Calculated properties

crystal	space group	case	measured	method	result
trigonal PrNdF6	P321, trigonal	-	-	r2SCAN	mass density 6.37 g/cc; energy relative to the most stable decomposition products 1 meV/atom
Sr5Ge2Po2	Cmce	-	-	r2SCAN	cell volume per atom 34 Å^3/atom
Hf5Ti2N8	Immm	-	-	r2SCAN	magnetic moment 0.0 μB per atom
hexagonal Na2O2 (sodium peroxide)	P-62m, hexagonal	-	-	r2SCAN	magnetic moment 0.0 μB per atom
CsCuUTeSe2	Cmcm	-	-	HSE06	computed energy band gap 1.7 eV
tetragonal W7ReSi4(0 0 1) slab	P4/mmm, tetragonal	slab: large	-	RPBE	H2O adsorption energy using the revised PBE functional of Hammer, Hansen and Nørskov -0.25 eV; NH3 adsorption energy using the revised PBE functional of Hammer, Hansen and Nørskov -0.76 eV; E_ads(H2O) − E_ads(NH3) (RPBE) 0.51 eV
orthorhombic NbSbO4	Pnna, orthorhombic	-	NbSbO4 (Pna21): band gap = 3.1 eV (powder, diffuse reflectance)	HSE06	computed energy band gap 3.6 eV
orthorhombic RbNaCdTe2	Cmc2_1, orthorhombic	-	-	r2SCAN+rVV10	magnetic moment 0.0 μB per atom